Calculated properties

| crystal | space group | case | functional | remark | volume per atom [Å³ per atom] | experiment |
|---|---|---|---|---|---|---|
| Y2ZnGeN4 | I-4 | - | DFT (LDA) | - | 13.9 | - |
| Cd$_{3}$HgSn$_{4}$Se$_{4}$ | P3m1 | - | DFT-r2SCAN | doubtful: this method may have relaxed the cell to another structure than the given one | 28.6 | - |
| YCr$_{2}$SiP | I4mm | - | DFT-PBEsol | not the ground state | 14.9 | - |
| TaMo$_{6}$ | R$\bar{3}$m | -1% biaxial strain in the (0001) plane | MACE-MPA-0 (machine-learned potential) | - | 15.9 | - |
| Hf2GaN | R3m | at 7.5 GPa | SCAN | - | 14.5 | - |
| Cd2Hg4STe5 | P3m1 | - | DFT-r2SCAN | - | 33.8 | - |
| B$_{3}$N$_{2}$P | I$\bar{4}$m2 | -0.8% uniaxial strain along [110] | GFN1-xTB (tight binding) | - | 7.8 | - |
| Ag$_{2}$SnH$_{6}$ | Fm$\bar{3}$m | - | DFT-r2SCAN | - | 11.0 | - |
| PtSiS | Pca2$_{1}$ | - | SevenNet-0+D3(BJ) (machine-learned potential) | - | 16.0 | - |
| MgSnAsSb | R3m | - | DFT-PBEsol | - | 30.5 | - |
| Mo4InC2As | P-6m2 | - | r²SCAN+D3(BJ)-ATM | - | 14.0 | - |
| Mg$_{4}$SiGeO$_{8}$ | F$\bar{4}$3m | - | MACE-MPA-0 (machine-learned potential) | - | 10.1 | - |
| Mg$_{4}$Pt$_{2}$InAl | P$\bar{6}$m2 | - | DFT-PBEsol | - | 18.5 | - |
| PtCoO$_{2}$ | R$\bar{3}$m | - | r²SCAN+SOC | - | 10.2 | - |
| CsNaLiTaS4 | I-4 | at 4 GPa | vdW-DF3-opt2 | - | 24.0 | - |
| Cu$_{2}$AlGaS$_{2}$Se$_{2}$ | C2 | - | WC | - | 20.2 | - |
| Ta$_{5}$Fe | P4/mmm | - | EAM (force field) | - | 16.6 | - |
| Mg$_{2}$CdTeSe$_{2}$ | P2$_{1}$ | - | WC | - | 29.4 | - |
| LaBi$_{2}$O$_{4}$Br | P4/mmm | - | vdW-DF-cx | - | 18.4 | - |
| Li$_{2}$GaScO$_{4}$ | I$\bar{4}$ | - | LDA+U | - | 11.1 | - |
| rock-salt SrSe | Fm-3m | - | PET-MAD-S 1.6 (machine-learned potential) | - | 30.8 | volume 30.23 Å³/atom (diffraction) |
| GaVO$_{4}$ | Cmcm | - | DFT (LDA) | - | 11.2 | - |
| AgCNS | C2/c | at 8 GPa | DFT-r2SCAN | - | 14.7 | AgCNS (C2/c) at ambient pressure: volume 17.71 Å³/atom (diffraction) |
| TaNi$_{2}$Si$_{2}$ | I4/mmm | - | DFT-PBEsol | - | 12.6 | - |
| PbCdSn$_{2}$TeSe$_{3}$ | Pmmm | - | DFT-r2SCAN | - | 27.9 | - |
| Fe | Fm-3m | at 5 GPa | DFT (LDA) | doubtful | 9.5 | Fe (Fm-3m) at ambient pressure: volume 11.58 Å³/atom (diffraction) |
| Ag$_{8}$Al | I4/mmm | - | r²SCAN+rVV10 | - | 16.7 | - |
| Ca$_{2}$MgN$_{2}$ | C2/m | -0.5% biaxial strain in the (001) plane | r²SCAN+D3(BJ)-ATM | - | 17.0 | - |
| Mg$_{2}$CdZnTe$_{4}$ | Amm2 | - | DFT (LDA) | - | 31.3 | - |
| spinel ZnGa$_{2}$O$_{4}$ | - | - | r²SCAN+D3(BJ) | - | 10.2 | - |
| BiSb3STe5 | Pm | - | rVV10 | - | 33.2 | - |
| K2SeSO5 | P1 | - | DFT (LDA) | - | 16.9 | - |